First-principles data

PBEsol predicts that AuLaO2 in P63/mmc has a theoretical density of 8.078 g/cc, a ⟨dNN⟩ of 2.097 Å, a cell length a of 3.849 Å, a unit-cell parameter c of 11.79 Å and a ⟨dNN⟩ (La site, 6-fold coordination) of 2.420 Å. PBE gives orthorhombic ordered AlP₀.₇₅Sb₀.₂₅ in Amm2 a cell length a of 4.016 Å, a b of 8.049 Å, a unit-cell parameter c of 11.38 Å, a theoretical density of 2.914 g/cc and a ⟨dNN⟩ of 2.423 Å. PBEsol predicts that orthorhombic NiNbSi₂ in Pmmm has a heat of formation of -0.4 eV/atom. PET-OMAD-S (machine-learned potential) predicts that cubic BaZrO3 in Pm-3m (+0.8% uniaxial strain along [111]) has an energy relative to the unstrained structure of 0.598 meV per atom and a uniaxial normal stress (compression negative) of 1.633 GPa. PBE+D3(BJ) predicts that monoclinic ZrPtS₂Se₂ in P2/m (remark: doubtful) has an average electron effective mass of 0.43 m_e. WC predicts that tetragonal Hf₂Au in I4/mmm (+4.5% (001) biaxial strain) has a DOS within ~0.2 eV of EF of 0.620 states/eV per atom, an average electron speed at the Fermi level of 3.508 10⁵ m/s, an energy relative to the unstrained structure of 35.08 meV per atom and an average in-plane stress (tensile positive) of 5.588 GPa. r2SCAN gives monoclinic NbV₃Se₈ in C2/m a net magnetic moment μ of 0.3 Bohr magnetons per atom. In experiments on GeO2 (P42/mnm), the static permittivity is 14.5 (single crystal, in the basal plane, infrared reflectance). PBE gives alpha-quartz GeO₂ in P3₂21 an ε(0) of 6. rVV10 predicts that tetragonal ordered MnS₀.₅Se₀.₅ in P4mm has a net magnetic moment μ of 0.0 Bohr magnetons per atom. HSE06@PBE predicts that monoclinic ordered HgSe₀.₅Te₀.₅ in P2 has a calculated band gap of 0.8 eV. PBE predicts that Ti2N2O in Cmc21 (-1% uniaxial strain along [100]) has an average volume per atom of 17 Å^3/atom. In the lab, unstrained AlCu (body-centered orthorhombic) shows a density of 5.13 g/cm³. PBE gives rhombohedral AlCu in R3̄m (ε_[0001] = +1.5%, uniaxial) a cell length a of 2.771 Å, a unit-cell parameter c of 12.56 Å, a theoretical density of 5.399 g/cc, a ⟨dNN⟩ of 2.635 Å, a d_min(Al–first shell) of 2.635 Å and a first-shell Al bond distance (max.) of 2.771 Å. MACE-MPA-0 (machine-learned potential) predicts that orthorhombic KCu₂AuO₂ in Imm2 has a lowest zone-center optical phonon frequency (negative if imaginary) of -66.00 cm⁻¹. optB88-vdW predicts that rhombohedral Zn₂HfSnO₆ in R3 (remark: doubtful) has a hole effective mass mh* harmonically averaged over directions of 4.325 m_e. MACE-MPA-0 (machine-learned potential) gives Cu2BiCl in R3m a lowest zone-center optical phonon frequency (negative if imaginary) of 34.98 cm⁻¹. rSCAN predicts that monoclinic TaVH in Cm has a DOS within ~0.2 eV of EF of 0.600 states/eV per atom and an average electron speed at the Fermi level of 4.580 10⁵ m/s.